Computed values

PBEsol gives ZrWN2 (P-3m1) an elastic constant C33 of 728.1 GPa, an elastic constant C44 of 239.8 GPa, a Poisson's ratio (Hill average) of 0.256, a longitudinal speed of sound in a polycrystal of 6.979 km/s, a transverse speed of sound in a polycrystal of 3.997 km/s and an elastic Debye temperature of 597.1 K. PBE gives wurtzite CdTe an elastic constant C33 of 61.32 GPa, an elastic constant C44 of 11.44 GPa, a Poisson's ratio (Hill average) of 0.351, a longitudinal speed of sound in a polycrystal of 3.145 km/s, a transverse speed of sound in a polycrystal of 1.506 km/s and an elastic Debye temperature of 153.0 K. Measurements on CdTe (F-43m) find a Poisson's ratio of 0.4. Measurements on CdTe (cubic, F-43m) find a Debye temperature of 162 K (300 K). Measurements on CdTe (zincblende, F-43m) find a longitudinal speed of sound of 3.4 km/s (300 K) and a transverse speed of sound of 1.7 km/s (300 K). PBEsol+D3(BJ)-ATM gives KLaHf2O6 (P4/mmm) an elastic constant C33 of 383.4 GPa, an elastic constant C44 of 74.56 GPa, a Poisson's ratio (Hill average) of 0.273, a longitudinal speed of sound in a polycrystal of 6.311 km/s, a transverse speed of sound in a polycrystal of 3.526 km/s and an elastic Debye temperature of 490.9 K. PBEsol predicts that YScAlN3 (P3m1) has an elastic constant C33 of 428.9 GPa, an elastic constant C44 of 124.6 GPa, a Poisson's ratio (Hill average) of 0.249, a longitudinal speed of sound in a polycrystal of 8.560 km/s, a transverse speed of sound in a polycrystal of 4.950 km/s and an elastic Debye temperature of 730.4 K. LDA gives w-AlN an elastic constant C33 of 370.6 GPa, an elastic constant C44 of 119.3 GPa, a Poisson's ratio (Hill average) of 0.240, a Vickers hardness (empirical estimate) of 19.35 GPa, a longitudinal speed of sound in a polycrystal of 10.56 km/s and a transverse speed of sound in a polycrystal of 6.181 km/s. As measured, AlN (P63mc) has a C33 of 389 GPa (wurtzite, 298 K), a C44 of 120 GPa (wurtzite, 300 K), a Poisson's ratio of 0.25 (hexagonal, ceramic), a Vickers hardness of 11.77 GPa (hexagonal), a longitudinal speed of sound of 10127 m/s (wurtzite) and a transverse speed of sound of 6280 m/s (ceramic). PW91 gives YAlN2 (P4/mmm) an elastic constant C33 of 339.4 GPa and an elastic constant C44 of 146.7 GPa. PBE gives HgMgSeTe (R3m) an elastic constant C33 of 59.25 GPa, an elastic constant C44 of 11.28 GPa, a Poisson's ratio (Hill average) of 0.338, a longitudinal speed of sound in a polycrystal of 3.151 km/s, a transverse speed of sound in a polycrystal of 1.560 km/s and an elastic Debye temperature of 164.4 K. r2SCAN gives α-Ti3AlC2 an elastic constant C33 of 319.8 GPa, an elastic constant C44 of 130.2 GPa, a Poisson's ratio (Hill average) of 0.177, a longitudinal speed of sound in a polycrystal of 9.116 km/s, a transverse speed of sound in a polycrystal of 5.711 km/s and an elastic Debye temperature of 803.4 K. In the lab, Ti3AlC2 (P63/mmc) shows a Poisson's ratio of 0.2 (295 K, pulse-echo ultrasound), a longitudinal speed of sound of 8.88 km/s (312 MAX phase), a transverse speed of sound of 5.44 km/s (polycrystal, ultrasonic pulse-echo) and a Debye temperature of 765 K (312 MAX phase, calorimetric). PBEsol gives InGa2P3 (P3m1) (on the lattice of InGa2As3) an elastic constant C33 of 107.8 GPa, an elastic constant C44 of 34.99 GPa, a Poisson's ratio (Hill average) of 0.151, a longitudinal speed of sound in a polycrystal of 4.875 km/s, a transverse speed of sound in a polycrystal of 3.126 km/s and an elastic Debye temperature of 351.8 K. PBEsol predicts that Al3PAsSb (P3m1) (fixed Ga3PAsSb cell) has an elastic constant C33 of 139.4 GPa, an elastic constant C44 of 31.35 GPa, a Poisson's ratio (Hill average) of 0.284, a longitudinal speed of sound in a polycrystal of 5.786 km/s, a transverse speed of sound in a polycrystal of 3.179 km/s and an elastic Debye temperature of 367.2 K. r2SCAN gives GaAlAs2 (P3m1) an elastic constant C33 of 163.3 GPa, an elastic constant C44 of 36.71 GPa, a Poisson's ratio (Hill average) of 0.246, a Vickers hardness (empirical estimate) of 6.825 GPa, a longitudinal speed of sound in a polycrystal of 5.474 km/s and a transverse speed of sound in a polycrystal of 3.175 km/s. PBEsol predicts that CsKCdSe2 (P-4m2) (fixed CsKMgSe2 cell) has an elastic constant C33 of 54.98 GPa, an elastic constant C44 of 6.67 GPa, a Poisson's ratio (Hill average) of 0.358, a longitudinal speed of sound in a polycrystal of 3.063 km/s, a transverse speed of sound in a polycrystal of 1.441 km/s and an elastic Debye temperature of 149.9 K.